First-principles data

Formula; Space group; Method; Remark; Static dielectric constant; experimental value
Ca3ZrSi2O9; P21/c; r2SCAN+D4; -; 11.5; static permittivity = 10.6 (cuspidine, ceramic, microwave frequency)
PbCuAsS3; Pmn21; PBE; -; 20.3; static permittivity = 40 (seligmannite, 295 K, at 2 GHz)
zinc-blende boron phosphide; -; HSEsol; -; 8.5; static permittivity = 11 (zincblende, 300 K)
bismuthinite (bismuth sulfide); -; RPBE; it relaxed far from the starting structure; 37.3; static permittivity = 100 (single crystal)
ilmenite cobalt titanate; -; HSEsol; -; 19.5; static permittivity = 19.5 (ceramic, at microwave frequency)
danburite (CaSi2B2O8); -; LDA; -; 7.2; static permittivity = 6.74 (by parallel-plate capacitance, on a single crystal)
zircon-type ZrSiO4; -; revPBE+D3; -; 13.3; static permittivity = 12 (zircon, 293 K)
BaCoF4; Cmc2_1; PBE+U; -; 13.4; -
Sr2CuO2Cl2; I4/mmm; r2SCAN, with HSE06's ε∞; -; 9.6; static permittivity = 8.3 (quoted experimental value)
B1 potassium fluoride; -; B3LYP; -; 6.0; static permittivity = 5.5 (NaCl type, infrared reflectivity oscillator fit)
cubic double perovskite barium magnesium tungstate; -; HSE06; -; 22.5; static permittivity = 20 (perovskite, ceramic, microwave frequency)
TbMnO3 (terbium manganite); Pnma; B3LYP; -; 19.2; static permittivity = 18.33 (single crystal, along b, 5 K, infrared reflectivity)
TmFeO3 (thulium orthoferrite); Pnma; PBE; -; 53.9; -
BaNiF4 (barium nickel fluoride); Cmc2_1; r2SCAN+D3, with HSE06's ε∞; -; 9.7; -
fluorite-type SrCl2; Fm-3m; HSE06; -; 7.8; static permittivity = 9.19 (298 K)
rock-salt sodium fluoride; Fm-3m; PBE; -; 5.6; static permittivity = 5.08 (298 K)